DFT (r2SCAN) gives Ni4PtZr in F-43m (under 2.5 GPa) (remark: without LO-TO splitting) a top zone-centre optical mode of 385 1/cm. MACE-MPA-0 (machine-learned potential) predicts that CdCsNaO2 in C2/m (remark: without LO-TO splitting) has a top zone-centre optical mode of 425 1/cm. PET-OMat-S (machine-learned potential) predicts that Hf2Ge in I4/mcm (-3% biaxial strain in the (001) plane) (remark: without LO-TO splitting) has a top zone-centre optical mode of 249 1/cm. DFT (r2SCAN) predicts that AuCuSn in I4/mmm (biaxially strained by +1.5% in the (001) plane) (remark: without LO-TO splitting) has a top zone-centre optical mode of 174 1/cm. DFT (r2SCAN) gives LiNbO3 in P-1 (remark: without LO-TO splitting) a top zone-centre optical mode of 786 1/cm. Experiment gives LiNbO3 (R-3) a highest zone-centre phonon of 738 cm⁻¹ (powder, Raman scattering). DFT (PBEsol) predicts that Ga5Al3Sb4As4 in Amm2 (remark: without LO-TO splitting) has a top zone-centre optical mode of 341 1/cm. r2SCAN+rVV10 predicts that GaGe3SbTe6 in R3m (remark: without LO-TO splitting) has a top zone-centre optical mode of 197 1/cm. CHGNet 0.3.0 (machine-learned potential) gives Al4CO4 in Cmc21 (uniaxially strained by +2.25% along [001]) (remark: without LO-TO splitting) a top zone-centre optical mode of 804 1/cm. DFT (LDA) predicts that Al2AsInP2 in I-4m2 (remark: without LO-TO splitting) has a top zone-centre optical mode of 428 1/cm. DFT (PBEsol) predicts that SiSn in P-6m2 (biaxially strained by +1% in the (0001) plane) (remark: without LO-TO splitting) has a top zone-centre optical mode of 431 1/cm. DFT (PBEsol) predicts that HfO6Sn2 in P-31m (remark: without LO-TO splitting) has a top zone-centre optical mode of 705 1/cm. MACE-MPA-0+D3(BJ) (machine-learned potential) predicts that AsP2RbZn4 in P4/mmm (remark: without LO-TO splitting) has a top zone-centre optical mode of 300 1/cm. DFT (PBEsol) gives IrMo7 in I4/mmm (remark: without LO-TO splitting) a top zone-centre optical mode of 257 1/cm. CHGNet 0.3.0+D3(BJ) (machine-learned potential) predicts that Be2MgS2Se in Cc (uniaxially strained by -2.4% along [001]) (remark: without LO-TO splitting) has a top zone-centre optical mode of 508 1/cm. SevenNet-0 (machine-learned potential) predicts that YIrInGa4 in P4/mmm (remark: without LO-TO splitting) has a top zone-centre optical mode of 202 1/cm. hybrid DFT (HSE06) gives CdSeSn in P3m1 (remark: without LO-TO splitting) a top zone-centre optical mode of 139 1/cm. DFT (LDA) gives STeTi in P-3m1 (biaxially strained by -1.5% in the (0001) plane) (remark: without LO-TO splitting) a top zone-centre optical mode of 381 1/cm. PET-OMat-S+D3(BJ) (machine-learned potential) gives N9Sb in R-3 (under 2 GPa) (remark: without LO-TO splitting) a top zone-centre optical mode of 2268 1/cm. GFN1-xTB (tight binding) gives NiAs-type AlAs in P63/mmc (remark: doubtful: it relaxed to a cell whose proportions differ from the given one's by over 8%; without LO-TO splitting) a top zone-centre optical mode of 282 1/cm. In experiments on AlAs (zinc blende, F-43m), the highest zone-centre phonon is 363 cm⁻¹ (Raman). DFT (r2SCAN) predicts that AcK2LaSe4 in P2/m (constrained to the K2AcLaS4 lattice) (remark: without LO-TO splitting) has a top zone-centre optical mode of 180 1/cm. hybrid DFT (HSE06) predicts that LaMo5 in P4/mmm (remark: without LO-TO splitting) has a top zone-centre optical mode of 262 1/cm. DFT (r2SCAN) gives Al2MoVN4 in P3m1 (remark: without LO-TO splitting) a top zone-centre optical mode of 769 1/cm. DFT (PBEsol) gives Re3Si4 in I4/mmm (remark: without LO-TO splitting) a top zone-centre optical mode of 434 1/cm. r2SCAN+D3(BJ) predicts that Mo2S5Te3Ti2 in P3m1 (+2.25% [1-100] uniaxial strain, lateral dimensions fixed) (remark: without LO-TO splitting) has a top zone-centre optical mode of 426 1/cm.